Simulation summary

r²SCAN run on Mn2CoGe (No. 44) finished: total magnetic moment per atom = 0.00 μB/atom; vs measured: Mn2CoGe (F-43m): saturation moment per atom 0.7475 μB (polycrystal, 5 K, SQUID)
r2SCAN+U run on Rb2ZnPu3O12 (No. 2) finished: total magnetic moment per atom = 0.11 μB/atom